[DFT-HSE06] tetragonal ordered Hf0.8Zr0.2C in I4/mmm, #139, (110) face, 9.2 Å thick film: calculated band gap = 0.00 eV
[DFT-HSE06] monoclinic Au5Zn2 in C2/c, #15, (110) face, 9.1 Å thick film: calculated band gap = 0.00 eV
[BLYP] RuIr2Co in I4/mmm, (100) surface, 3.7 Å film: calculated band gap = 0.00 eV
[DFT-HSE06] hexagonal ZrN in P-62m, #189: calculated band gap = 0.00 eV [lab value: ZrN (Fm-3m): band gap 0 eV (a metal, no gap)]
[DFT-HSE06] rhombohedral Ni6ZnGa8 in R-3, #148, (0001) face, 9.7 Å thick film: calculated band gap = 0.00 eV
[DFT-HSE06] cubic Tl2ReCl6 in Fm-3m, #225 (remark: not the ground state): calculated band gap = 2.67 eV
[HSE03] orthorhombic BeZnTe2 in Pmc2_1, #26: calculated band gap = 2.23 eV
[DFT-r2SCAN] FrScSe2 in P63/mmc: calculated band gap = 1.74 eV
[DFT-r2SCAN] monoclinic Sc6ZnSe5 in C2/m, #12, (010) face, 11.4 Å thick film: calculated band gap = 0.00 eV
[vdW-DF-cx] La4N2O in R-3m: calculated band gap = 0.00 eV
[DFT-HSE06] orthorhombic Co2Pt2Cu in Imm2, #44, (010) face, 7.2 Å thick film: calculated band gap = 0.00 eV
[HSEsol] tetragonal Mg5Hf3 in P4/mmm, #123, (110) face, 6.6 Å thick film: calculated band gap = 0.00 eV
[HSE12s] Zr5Ga3, thin (101)-oriented layer, thickness ≈ 7 Å, In substituted for the outermost Ga: calculated band gap = 0.00 eV
[r2SCAN+rVV10] Ni3GeSi in P-6m2, (11-20) surface, 9.5 Å film: calculated band gap = 0.00 eV
[DFT-r2SCAN] monoclinic La8AsP2NS3 in C2/m, #12: calculated band gap = 0.00 eV
[DFT-HSE06] CdHfF6, thin (001)-oriented layer, thickness: approx. 8 Å: calculated band gap = 7.58 eV
[DFT-HSE06] SrSiO3 in Pna21, (010) surface, 5.6 Å film: calculated band gap = 5.00 eV
[DFT-HSE06] tetragonal Sc2PdCu2 in I4/mmm, #139: calculated band gap = 0.00 eV
[sX-LDA] tetragonal NaLiTe in P4/nmm, #129, (100) face, 9.0 Å thick film: calculated band gap = 2.31 eV
[AM05] Rb2KOCl in Cmcm: calculated band gap = 1.27 eV
[MS-PBEl] orthorhombic Zr2CoSi in Pmc2_1, #26: calculated band gap = 0.00 eV
[DFT-HSE06] orthorhombic Sn2Te3 in Pnma, #62, two-dimensional structure, 2 monolayers: calculated band gap = 0.00 eV
[HSE12s] tetragonal Sr4Mg5La in P4/mmm, #123, (110) face, 8.6 Å thick film: calculated band gap = 0.00 eV
[r2SCAN+SOC] trigonal HfTa2NbN4 in P3m1, #156, (11-20) face, 4.5 Å thick film: calculated band gap = 0.00 eV